NiCrO4 (Cmcm) by r²SCAN -> volume 11.3 Å³/atom; vs experiment: volume 11.51 Å³/atom (diffraction)
FeB-type TiSi by PBEsol -> theoretical band gap 0.00 eV; vs experiment: band gap 0 eV (metallic, no gap)
Sc3Co8Ni12P6 (Fm-3m) by r²SCAN -> density 7.46 g/cm³, energy above competing phases 87 meV/atom, cohesive energy 4.88 eV/atom, states at Fermi level 0.44 per eV per atom
LiBa4YIr2O12 (R-3m) by r²SCAN -> energy to give off O2 3.75 eV per molecule, mass that the first step gives off as O2 2.4 %
BiGaO3 (Pnma) by r²SCAN -> formation energy -1.63 eV/atom
Pr3Lu3CrSbTe (Pnnm), (130) surface plane by r²SCAN -> work function 3.29 eV
V4CrGa3 (P4/mmm) by r²SCAN -> formation energy -0.14 eV/atom
YMn4C4 (I4/m) by r²SCAN -> bulk modulus 162 GPa
FeSc3O6 (Ia-3) by r²SCAN+U -> net magnetic moment 0.00 μB/atom
BaVSi2O6 (I4/m) by r²SCAN+U (remark: the magnetic order is undecided) -> net magnetic moment 0.00 μB/atom
Na4Mn2Sc3RhO10 (P3m1) by r²SCAN -> net magnetic moment 0.00 μB/atom
NiIn2GeO6 (R3) by r²SCAN+U -> density 6.83 g/cm³, energy above competing phases 78 meV/atom
RbBaNbO4 (P212121) by r²SCAN -> formation energy -2.89 eV/atom
PaNi2Al3 (P6/mmm) by r²SCAN -> density 7.67 g/cm³, energy above competing phases -43 meV/atom, cohesive energy 5.01 eV/atom, states at Fermi level 0.48 per eV per atom
Y2BiSe (P63/mmc), (10-16) surface plane by r²SCAN -> work function 3.05 eV
LiNiPO4 (Cc) by r²SCAN+U -> volume 10.2 Å³/atom; vs experiment: LiNiPO4 (Pnma): volume 9.81 Å³/atom (diffraction)
Mo2TcO8 (C2/m) by r²SCAN+U -> net magnetic moment 0.00 μB/atom
Sr2N2Se (I41/amd) by r²SCAN -> largest altermagnetic splitting 0.24 eV, mean altermagnetic splitting 0.056 eV, lead of the best altermagnetic order over the best other 46.9 meV per magnetic atom
MnTiIrO6 (P42nm) by r²SCAN+U -> volume 10.2 Å³/atom
ZnAl2O4 spinel (Fd-3m) by HSE06 -> theoretical least direct gap 5.99 eV
Ba2MoTcO6 (Fm-3m) by r²SCAN -> bulk modulus 184 GPa
Na4CaTeI4 (I4/mmm) by r²SCAN -> formation energy -1.55 eV/atom
InGeSi (I4/mmm) by r²SCAN -> formation energy 0.26 eV/atom
V3SnSb2 (P21/m), (20-1) surface plane by r²SCAN -> work function 3.96 eV